{"compound": "Ga3N4Sc", "space_group": "Pm-3m, cubic", "method": "LAK", "average volume per atom [Å^3/atom]": 10}
{"compound": "HfO4Zr", "space_group": "I41/amd, tetragonal", "method": "PBE", "calculated direct band gap [eV]": 3.504}
{"compound": "CdMgTe2", "space_group": "P3m1, trigonal", "method": "SevenNet-l3i5 (machine-learned potential)", "average volume per atom [Å^3/atom]": 36}
{"compound": "Si4TiW", "space_group": "F222, orthorhombic", "method": "MS2", "average volume per atom [Å^3/atom]": 14}
{"compound": "Al2AsIn2N3", "space_group": "Cm, monoclinic", "system": "uniaxial [010] strain of +2.4%", "method": "PBEsol", "calculated band-gap energy [eV]": 0.0}
{"compound": "rock-salt IRb", "space_group": "Fm-3m, cubic", "method": "B3LYP", "calculated band-gap energy [eV]": 5.3, "experimental value": "band gap = 6.1 eV (rocksalt)"}
{"compound": "KI", "space_group": "Cmcm", "method": "optB88-vdW", "calculated direct band gap [eV]": 3.634, "experimental value": "KI (Fm-3m): band gap = 6.3 eV"}
{"compound": "CoBr2", "system": "sheet", "method": "HSE06", "remark": "not the ground state", "maximum spin magnetic moment on a single atom [μB]": 2.604}
{"compound": "CdSeSnTe", "space_group": "P4/mmm, tetragonal", "method": "LDA", "E_f [eV/atom]": -0.3}
{"compound": "OSTa", "space_group": "Cmmm, orthorhombic", "method": "PW91", "remark": "doubtful: it includes the strain energy of another functional's geometry", "E_f [eV/atom]": -1.7}
{"compound": "GaLiS2", "space_group": "Pmmm, orthorhombic", "method": "PET-OMAD-S (machine-learned potential)", "average volume per atom [Å^3/atom]": 21, "experimental value": "GaLiS2 (Pna21): volume = 19.90 Å³/atom (diffraction)"}
{"compound": "AgIn2Sn", "space_group": "P4/mmm, tetragonal", "method": "PET-OMat-S (machine-learned potential)", "remark": "without LO-TO splitting", "maximum zone-center phonon frequency (no LO-TO splitting) [cm⁻¹]": 97}
{"compound": "CSTl2V", "space_group": "P-6m2, hexagonal", "system": "(0001)-layered antiferromagnetic order", "method": "LDA", "energy relative to the ferromagnetically initialized configuration [meV per V atom]": -1.43}
{"compound": "HfSe4Zr", "space_group": "P21/m, monoclinic", "system": "uniaxial [100] strain of -3%", "method": "r2SCAN", "orientationally averaged effective hole mass (harmonic average) [mₑ]": 0.331, "E(ε) − E(0) [meV per atom]": 5.625, "applied uniaxial stress (σ > 0 for tension) [GPa]": -2.518}
{"compound": "Ru3IrO8", "space_group": "C2/m", "system": "+0.75% biaxial strain in the (001) plane", "method": "revTPSS", "calculated band-gap energy [eV]": 0.0}
{"compound": "AlO4Ta", "space_group": "Cmmm, orthorhombic", "method": "PBE0@PBE", "calculated direct band gap [eV]": 4.486}